First-principles data

GGA-PBEsol gives AlSc5N6 in Pmmm, no. 47 an enthalpy of formation of -1.92 eV atom⁻¹.
PET-OMAD-S (machine-learned potential) predicts that Cs2SCl6 in Fm-3m, no. 225 has an enthalpy of formation of -1.13 eV atom⁻¹.
In experiments on Pd3Ta (I4/mmm), the formation enthalpy is -144.4 kJ/mol, or -0.3742 eV/atom (direct synthesis calorimetry at 1473 K). LDA gives D022 Pd3Ta in I4/mmm, no. 139 an enthalpy of formation of -0.53 eV atom⁻¹.
TPSS predicts that BaSI in Immm has an enthalpy of formation of -1.76 eV atom⁻¹.